Calculated properties

When ordered Ta<sub>0.5</sub>Nb<sub>0.5</sub>Sb [P1, no. 1] (atomic ordering with Cm symmetry) is calculated with PBEsol, the cell volume per atom is 20.7 Å³ per atom.
When BiS<sub>4</sub>SbSn [I-4m2, no. 119] is calculated with LDA, the frequency of the lowest Γ-point optical mode (negative values denote imaginary frequencies) is -163.1 cm^-1.
We ran MACE-MPA-0 (machine-learned potential) on YSmCuO4 [I4mm] and found that its compression modulus is 146 GPa.
When Au<sub>3</sub>Co<sub>3</sub>Sn<sub>2</sub> [R3m, no. 160] (at a pressure of 2 GPa) is calculated with LDA, the cell volume per atom is 16.0 Å³ per atom.
When AlAs<sub>7</sub>Ga<sub>3</sub>In<sub>3</sub> [R3m, no. 160] is calculated with r2SCAN+D3(BJ) (remark: doubtful: the gap is so narrow that the bands may be crossed or inverted), the theoretical minimum vertical band gap is 0.040 eV.
We ran PBE+rVV10L on hcp Ru [P63/mmc] and found that its D(E) averaged from about 0.2 eV below to about 0.2 eV above E<sub>F</sub> is 0.798 states/eV per atom and its mean Fermi speed is 6.754 10⁵ m/s.
We ran PBE0 on AsTaO4 [Pnna] and found that its theoretical band gap is 4.98 eV.
When a 2D sheet of ordered ZrS<sub>1.5</sub>Se<sub>0.5</sub> is calculated with rVV10, the EA is 5.36 eV.
When iron monoantimonide [Cmcm, no. 63] ((001) plane strained biaxially by +1%) is calculated with PBEsol, the maximum first-shell bond length around iron is 2.614 Å and the perpendicular strain ε<sub>⊥</sub> along the (001) normal is -0.693 %.
We ran LDA on Ta2Si [I4/mcm] (+2% biaxial strain in the (100) plane) (remark: without LO-TO splitting) and found that its highest Γ-point phonon frequency is 416 cm^-1.
When ordered Ga<sub>0.75</sub>Al<sub>0.25</sub>P<sub>0.5</sub>Sb<sub>0.5</sub> [Amm2, no. 38] is calculated with revPBE, the cell volume per atom is 25.8 Å³ per atom.
When CaFe<sub>2</sub>HfO<sub>6</sub> [R32, no. 155] is calculated with PBEsol, the density is 6.960 g/cc, the nearest-neighbor distance averaged over all atoms is 1.962 Å, the a-axis length is 5.327 Å, the lattice parameter c is 12.41 Å and the mean distance between the calcium site and the 3 closest atoms is 2.252 Å.
When dyscrasite (Ag<sub>3</sub>Sb) [Pmm2, no. 25] is calculated with LDA, the cell volume per atom is 18.5 Å³ per atom. As measured, it has a volume of 18.69 Å³/atom (diffraction).
We ran rSCAN on ScAlO3 [R3c] (remark: doubtful) and found that its CBM effective mass is 2.79 mₑ.
When MoS<sub>2</sub>Se<sub>4</sub>Sn<sub>2</sub> [P-3m1, no. 164] (at a pressure of 1.5 GPa) is calculated with rev-vdW-DF2, the a-axis length is 3.629 Å, the lattice parameter c is 17.48 Å, the density is 5.941 g/cc, the nearest-neighbor distance averaged over all atoms is 2.608 Å, the d<sub>min</sub>(Sn–first shell) is 2.583 Å and the maximum first-shell bond length around tin is 2.676 Å.
We ran PBEsol on NiAs-type magnesium telluride ((10-10) plane strained biaxially by -2%) and found that its m<sub>h</sub>* (harmonic average over directions) is 0.280 mₑ, its E(ε) − E(0) is 6.276 meV atom⁻¹ and its average of the two in-plane principal stresses (tension taken as positive) is -1.964 GPa.